Calculated properties

Compound  Symmetry  System  observed  Method  Remark  Result
ScTiPd2  P4/mmm  neutral scandium-on-palladium antisite (Sc(Pd)), 32-atom host supercell, chemical potentials taken from the elemental phases  -  r²SCAN+rVV10+SOC  doubtful: it includes the strain energy of another functional's geometry  defect formation enthalpy ΔHf 2.0 eV
Pb3O4  P2_1/c  -  -  r²SCAN+rVV10  -  conduction-band effective mass 0.97 m_0
IrPd2Te6  P-31m  neutral vacant tellurium site (Va(Te)), cell size N_atoms = 27  -  BEEF-vdW  -  density of states N(E) averaged over approximately EF ± 0.4 eV 0.468 states/eV per atom
Ti4InGa  C2/m  -  -  r²SCAN+SOC  -  calculated VBM–CBM gap 0.0 eV
Mg3Ga  P-6m2  (11-20) face, 7.9 Å thin film  -  HISS  doubtful  density of states N(E) averaged over approximately EF ± 0.2 eV 0.296 states/eV per atom
AgBi2Se3Cl  P2_1/m  (010) face, 8.2 Å thin film  -  MS1  -  ionisation energy 5.2 eV
BaMoF6  -  (11-20) slab, about 11 Å thick, orientation given in the ordered crystal's axes, with chlorine in place of the outermost fluorine  -  DFT-HSE06  -  maximum spin magnetic moment on a single atom 1.733 μB
Nb4O5  P4_2/nmc  (001) face, 9.6 Å thin film  -  DFT-PBEsol  -  vacuum work function 4.1 eV
CaTl3  Pm-3m  (311) face, 8.6 Å thin film  bulk CaTl3 (Pm-3m): band gap = 0 eV (a metal, no gap)  DFT-HSE06  -  calculated VBM–CBM gap 0.0 eV
B3N2As  R32  -  -  PET-OMat-S+D3(BJ) (machine-learned potential)  -  Voigt–Reuss–Hill shear modulus 37.82 GPa; polycrystalline Young's modulus (Hill) 92.83 GPa; C11 324.9 GPa; C12 51.76 GPa; C13 6.87 GPa; C33 25.64 GPa
Sr3Mg4La  P4/mmm  calcium substituting for strontium (Ca(Sr)) (8-fold site), sublattice concentration 1/12  -  vdW-DF-cx  -  density of states N(E) averaged over approximately EF ± 0.4 eV 0.908 states/eV per atom
CuInGa4O8  F-43m  neutral vacant oxygen site (Va(O)) (next to 1 Cu and 3 Ga), cell size N_atoms = 28  -  DFT-r2SCAN  -  density of states N(E) averaged over approximately EF ± 0.4 eV 0.136 states/eV per atom; net μ_spin per cell 0.000 μB; maximum spin magnetic moment on a single atom 0.000 μB
Ge10Si3C3  P3m1  neutral vacant silicon site (Va(Si)) (next to 4 Ge), cell size N_atoms = 48  -  DFT-r2SCAN  -  max. displacement of host atoms 1.887 angstrom
MgCdTe2  C2/m  neutral cadmium-on-tellurium antisite (Cd(Te)) (next to 4 Cd and 2 Mg), 48-atom host supercell, chemical potentials taken from the elemental phases  -  r²SCAN+SOC  doubtful: it includes the strain energy of another functional's geometry  defect formation enthalpy ΔHf 1.4 eV
Ba2Ag4Bi3Sb  C222  Ge substituting for Bi (5-fold site), 1 in 9  -  DFT-PBEsol  -  substitutional energy 0.1 eV
Ag3CuAl2  P3m1  silicon substituting for aluminum (Si(Al)) (site 2 of 2), sublattice concentration 1/8  -  DFT-HSE06  -  substitutional energy 0.8 eV
1T-TaS2  -  titanium substituting for tantalum (Ti(Ta)), sublattice concentration 1/9  -  DFT (LDA)  -  density of states N(E) averaged over approximately EF ± 0.4 eV 0.469 states/eV per atom
Mn5Co6Ge  Immm  -  -  DFT-r2SCAN  -  density of states N(E) averaged over approximately EF ± 0.4 eV 0.637 states/eV per atom; spin polarization near EF 61.53 %; maximum spin magnetic moment on a single atom 3.140 μB
Ti5Ge2Bi  Fmmm  zinc substituting for germanium (Zn(Ge)), sublattice concentration 1/8  -  DFT-HSE06  -  density of states N(E) averaged over approximately EF ± 0.4 eV 0.711 states/eV per atom
La2RuPt3As4  P-4m2  -  -  r²SCAN+SOC  -  density of states N(E) averaged over approximately EF ± 0.4 eV 0.487 states/eV per atom
chalcopyrite MgSiAs2  -  vanadium substituting for magnesium, sublattice concentration 1/10  undoped MgSiAs2 (I-42d): band gap = 1.83 eV  DFT-r2SCAN  doubtful: the run may have ended in a false, metastable or unconverged electronic or spin state  calculated width of the largest electronic gap close to EF 0.841 eV; calculated E_gap (HOMO-LUMO) 0.000 eV
Ca2Ir2GeSi  P4mm  -  -  DFT-HSE06  -  density of states N(E) averaged over approximately EF ± 0.4 eV 0.387 states/eV per atom
AgCoF4  P2/m  nickel substituting for cobalt (Ni(Co)), sublattice concentration 1/4  -  HISS  -  calculated E_gap (HOMO-LUMO) 0.865 eV; net μ_spin per cell 3 μB; maximum spin magnetic moment on a single atom 3.304 μB
Zr3Ir2PdAl3  -  (10-10) slab, about 12 Å thick, orientation given in the ordered crystal's axes, with hafnium in place of the outermost zirconium  -  DFT-HSE06  -  calculated VBM–CBM gap 0.0 eV